Calculated properties

Formula  Space group  Case  Functional  Remark  Result  observed
CoNi3  Cmmm, No. 65  under biaxial strain of -2% in the (001) plane  DFT (PBEsol)  -  net spin moment 0.9 μ_B/atom  unstrained CoNi3 (alloy, Fm-3m): saturation moment per atom = 0.9625 μB (magnetic induction)
SnSi3  P3m1, No. 156  -  DFT-LDA  without LO-TO splitting  highest-frequency Γ mode without LO–TO splitting 468 1/cm  -
NiGa2Se4  I-42m  +1% biaxial strain in the (001) plane  SevenNet-0 (machine-learned potential)  -  strain energy 0.778 meV atom⁻¹; avg. in-plane stress (+ = tension) 0.520 GPa  -
cubic cadmium selenide  F-43m, No. 216  under biaxial strain of +1% in the (001) plane  DFT (PBEsol)  -  electron band mass 0.04 m₀  CdSe (F-43m): electron mass = 0.119 m_e (film, doped, 10.5 nm, 4.2 K, cyclotron resonance)